Calculated properties

Crystal & Space group & Case & Functional & Remark & Result & experiment \\
\hline
hexagonal perovskite Ta4Ba5O15 & - & - & HSE06 & without LO-TO splitting & maximum zone-center phonon frequency (no LO-TO splitting) 878 cm⁻¹ & - \\
Ni5Fe7 & P4/mmm & - & r2SCAN & - & formation energy from the elements -0.1 eV/atom & - \\
NbHfC2 & R-3m & - & the Boltzmann equation for a metal (on r²SCAN's electron-phonon coupling, with PBEsol's spin-orbit correction) & - & electron MFP at 300 K 5.0 nm; resistivity due to electron-phonon scattering at 300 K 21.97 μΩ·cm; r2SCAN resistivity of a square wire of width 8 nm at 300 K, including any spin-orbit correction 34.9 μΩ·cm; r2SCAN Drude scattering time τ of electrons at 300 K, including any SOC correction 6.5 fs; resistivity anisotropy ρ_max/ρ_min (r2SCAN, with any spin-orbit correction) 1.14; minimum over directions of the phonon-limited resistivity ρ at 300 K (r2SCAN, with SOC correction if any) 20.13 μΩ·cm & - \\
Hf3N & R-3c & - & the Boltzmann equation for a metal (r²SCAN, scaled by Ziman's formula, with PBEsol's spin-orbit correction) & - & phonon-limited resistivity at 77 K from the Ziman formula (r2SCAN, including any spin-orbit correction) 12.69 μΩ·cm & - \\
Mg3ZnO4 & Pmn21 & - & HSE06 & - & computed energy band gap 4.5 eV & - \\
ZrK2Te3 & P21/c & - & r2SCAN & - & volume 37 A^3/atom & - \\
In2Si2O7 & P21/c & - & r2SCAN & without LO-TO splitting & maximum zone-center phonon frequency (no LO-TO splitting) 1199 cm⁻¹ & In2Si2O7 (C2/m): highest zone-centre phonon = 1175 cm⁻¹ (infrared spectroscopy) \\
Ta3YN6 & P21/m & - & r2SCAN & - & volume 11 A^3/atom & - \\
Hf2Se & P63/mmc & start: r²SCAN & G0W0@r²SCAN & - & G_0W_0(r²SCAN) QP spectral weight Z at the Fermi energy 0.70; band narrowing at EF from r2SCAN to G0W0 -3 %; width of the occupied bands in r²SCAN-based single-shot GW 8.40 eV & - \\
Ti2Sc2O7 & C2/m & (20-1) slab & r²SCAN+U+rVV10 & - & surface energy 1.2 J m-2 & - \\
Na2TeO3 & P21/c & - & Boltzmann equation in r²SCAN & - & off-diagonal share of the lattice thermal conductivity at 300 K from r2SCAN Boltzmann transport 16.96 %; ratio of largest to smallest principal lattice thermal conductivity at 300 K from the phonon Boltzmann equation at the r²SCAN level 1.10; lattice thermal conductivity along the least conductive direction at 300 K (BTE, r2SCAN) 1.77 W m⁻¹ K⁻¹; mean fractional phonon linewidth at T = 300 K from r²SCAN Boltzmann transport calculations 4.85 %; κl,avg at T = 300 K (r²SCAN) 1.85 W m⁻¹ K⁻¹ & - \\
CuHf5Sb3 & P63/mcm & - & r2SCAN & - & K0 133 GPa & - \\
rock salt YTe & Fm-3m & - & r²SCAN+rVV10, from the Fermi surface & - & direction-averaged plasma frequency 5.93 eV & - \\
NbLaGe3 & P63/mmc & - & r²SCAN+rVV10 & - & density 7.25 g/cm^3; formation energy ΔEcp relative to the most competing phases -26 meV atom⁻¹; cohesive energy of the solid 5.33 eV/atom; density of states at the Fermi level 0.51 per eV per atom & - \\
GaTaRh2 & Fm-3m & - & PBEsol & - & formation energy from the elements -0.5 eV/atom & - \\
Pd8Co3 & C2/m & (010) slab & r2SCAN & - & surface energy 1.8 J m-2 & - \\
AgZn2InTe4 & I-42m & - & Boltzmann equation in the hybrid HSE06 & - & fractional contribution of the wave-like channel to κph at T = 300 K (BTE, HSE06 force constants) 1.90 %; ratio of largest to smallest principal lattice thermal conductivity at 300 K from the phonon Boltzmann equation at the HSE06 level 1.02; LTC in the most thermally resistive direction at 300 K from the phonon Boltzmann equation at the HSE06 level 4.23 W m⁻¹ K⁻¹; mean relative phonon linewidth at 300 K (BTE, HSE06) 1.49 %; Tr(κph)/3 at 300 K at the HSE06 level 4.28 W m⁻¹ K⁻¹ & - \\
Sc3GeTe2 & R-3m & - & r²SCAN, for the best-conducting or the mean polarisation & above a zero of ε1 at 0.79 eV that is too damped to count & lowest plasmon energy for the most conductive or the average polarisation 16.43 eV & - \\
IrSbSe4 & P-1 & temperature: 300 & r²SCAN+rVV10 & - & r2SCAN BTE lattice thermal conductivity along c at 300 K 2.05 W m⁻¹ K⁻¹ & - \\
GaCr3N & P-4m2 & compare: elements & PBEsol & - & PBEsol equilibrium volume 10.77 A^3/atom; PBEsol formation energy -0.352 eV/atom; highest PBEsol on-site magnetic moment 0.00 Bohr magnetons & - \\
Al8SbAs7 & F-43m & - & r²SCANh & - & high-frequency dielectric constant 8.14; min ω_opt(Γ) 70 cm⁻¹; highest Γ-point phonon frequency including LO–TO splitting 398 cm⁻¹ & - \\
AgPtCa2 & P21/m & - & r2SCAN & - & density 6.52 g/cm^3; formation energy ΔEcp relative to the most competing phases -1 meV atom⁻¹; cohesive energy of the solid 3.85 eV/atom; density of states at the Fermi level 0.35 per eV per atom & - \\
YNbO8Se2 & P21/c & - & HSE06 & - & computed energy band gap 5.2 eV & - \\
V2SiO5 & P-1 & - & r2SCAN & - & density 4.21 g/cm^3; formation energy ΔEcp relative to the most competing phases 19 meV atom⁻¹; cohesive energy of the solid 6.30 eV/atom & - \\